Simulation summary

- CrLi2OF5 (Cm, no. 8): PBEsol (remark: without LO-TO splitting) top optical phonon 1067 cm-1
- CsCl-type MnRh, at the lattice parameters of RhGa: SOGGA11 (remark: without LO-TO splitting) top optical phonon 210 cm-1
- PbSi4C (Imm2, no. 44), -3.6% [010] uniaxial strain, lateral dimensions fixed: PET-OMat-S (machine-learned potential) (remark: without LO-TO splitting) top optical phonon 586 cm-1
- Al5AsSb4 (I-4m2, no. 119): PBEsol (remark: without LO-TO splitting) top optical phonon 343 cm-1
- Sc4Ba3O9 (R-3, no. 148): PBEsol (remark: without LO-TO splitting) top optical phonon 717 cm-1
- Bi6Ga5In (P3m1, no. 156), P = 4 GPa: r2SCAN (remark: without LO-TO splitting) top optical phonon 203 cm-1
- HfS3 (P21/m, no. 11), +3% [100] uniaxial strain, lateral dimensions fixed: HSE06+D3 (remark: without LO-TO splitting) top optical phonon 554 cm-1; vs lab value: unstrained HfS3 (monoclinic P2_1/m, P21/m): highest zone-centre phonon 524 cm⁻¹ (single crystal, 300 K, Raman)
- AuZn2AlTe4 (I-42m): HISS (remark: without LO-TO splitting) top optical phonon 325 cm-1
- Ge2Y2S5 (P-3m1, no. 164): LDA (remark: without LO-TO splitting) top optical phonon 315 cm-1
- Co4Mn3Ge (I4/mmm, no. 139), ε_biax = +1.6% in the (100) plane, all other strains zero: PET-OMat-S (machine-learned potential) (remark: without LO-TO splitting) top optical phonon 274 cm-1
- CuAu-ordered GaAlN2 (P-4m2), +3.38% shear strain between [100] and [001]: r2SCAN (remark: without LO-TO splitting) top optical phonon 715 cm-1
- ZnRu3 (P4/mmm, no. 123), at the lattice parameters of Co3Zn: r2SCAN (remark: without LO-TO splitting) top optical phonon 353 cm-1